With HSE06, we obtain for SiGe₉ (#160) (remark: doubtful: the step to a band edge, which was taken from another method's bands, may not hold here) a computed lowest direct band-gap energy E_dir of 1.061 eV.

Calculations on rutile HfO₂ (+1.6% biaxial strain parallel to (001), zero out-of-plane strain) with rSCAN yield a computed lowest direct band-gap energy E_dir of 4.407 eV. Experiment gives unstrained HfO2 (monoclinic, P21/c) a smallest direct gap of 5.61 eV (powder, 300 K, diffuse reflectance).

Calculations on Ta₂O₅ (#25) with revTPSS yield a computed lowest direct band-gap energy E_dir of 2.687 eV. In the lab, Ta2O5 (Amm2) shows a band gap of 4.0 eV (powder, diffuse reflectance).

Calculations on Pb₃TeO₆ (#11) with rev-vdW-DF2 yield a computed lowest direct band-gap energy E_dir of 1.212 eV.

Calculations on AlB₂N₂P (#156) with PBE yield a computed lowest direct band-gap energy E_dir of 1.308 eV.

Calculations on LaZnKH₆ (#156) (shear strain of +4.5% between the [0001] and [11̄00] directions) with PBE0@PBE yield a computed lowest direct band-gap energy E_dir of 3.781 eV.

Calculations on SnGeS₂ (#31) (shear strain of +5.4% between the [001] and [100] directions) with PBEsol0 yield a computed lowest direct band-gap energy E_dir of 2.188 eV.

Calculations on BePb₄S₄Se (#8) with PBEsol yield a computed lowest direct band-gap energy E_dir of 1.148 eV.